{"compound": "LiNbO3-type MgTiO₃", "method": "r²SCAN+D3(BJ)", "formation energy [eV/atom]": -3.3, "measured": "MgTiO3 (R-3): formation enthalpy = -1570 kJ/mol (298 K, Kubaschewski's thermochemical tables)"}
{"compound": "Sc₂Co₃Al", "space_group": "R3̄m", "system": "neutral Co-on-Al antisite (CoAl), 24-atom cell", "method": "r2SCAN", "remark": "doubtful: the cells may be in different spin or electronic states, so their differences needn't come from the stated change", "density of states within about 0.4 eV of the Fermi level [states/eV per atom]": 0.757}
{"compound": "YNi3Zn2", "space_group": "Cmmm", "system": "neutral Y interstitial, 36-atom cell, from the pure elements", "method": "PBEsol", "formation energy [eV]": 3.4}
{"compound": "Ni₉Sn₂Sb", "space_group": "P4/mmm", "system": "Au-on-Ni substitution (AuNi) (site 4 of 4), 1 in 36", "method": "LDA", "remark": "doubtful: it includes the strain energy of another functional's geometry", "substitution energy [eV]": 0.9}